Calculated properties

## AlInGa2N2As2 [Pm], +1.5% biaxial strain in the (001) plane
r2SCAN results
length of lattice vector a: 6.001 Å
cell length b: 3.721 Å
lattice parameter c: 6.313 Å
ρ_calc: 5.410 g/cc
nearest-neighbor distance averaged over all atoms: 2.124 Å
min. Ga–1NN distance: 1.958 Å

## Zn2Mg6N [Fm-3m]
r2SCAN+rVV10 results
computed energy gap: 0.00 eV

## Bi2Sr3BaO [Immm]
r2SCAN results
remark: doubtful: the cell and its end members may not have kept one structure
Ba4Bi2O–Sr4Bi2O mixing energy (I4/mmm endmembers as reference): 56.60 meV/atom

## SrZnOTe [P63mc]
LDA results
computed energy gap: 1.70 eV

## AlBAs2 [R3m], at 5 gigapascals
r2SCAN results
lowest Γ-point phonon frequency excluding acoustic modes (imaginary reported as negative): 58.30 cm-1

## CsCl-type MgAu
r2SCAN+SOC results
V/N: 17.3 A^3/atom
observed: volume 17.31 Å³/atom (diffraction)

## GaMgTlI2Br4 [C2], cell parameters taken from TlMgInI2Br4
HSE06 results
computed energy gap: 2.76 eV

## Sn3Si7 [Imm2]
HSE06 results
V/N: 24.0 A^3/atom

## NbVP2 [P-3m1]
HSE06 results
lowest Γ-point phonon frequency excluding acoustic modes (imaginary reported as negative): 234.5 cm-1

## Al6PdCa [P4/mmm], (001) in-plane biaxial strain of -1.6%
PBEsol results
remark: without LO-TO splitting
highest-frequency Γ mode without LO–TO splitting: 402 cm-1

## GaLaO2S [P4mm]
r2SCAN+rVV10 results
V/N: 16.7 A^3/atom

## GeBiTe2Se [C2], (001) in-plane biaxial strain of +1%
r2SCAN+rVV10 results
computed direct band gap: 0.426 eV